K4Na2Pd(HIO6)2·8H2O (P-1): calculated and measured properties

Volume: calculated: DFT-r2SCAN 10.77 Å³/atom | measured: 10.75 Å³/atom (diffraction)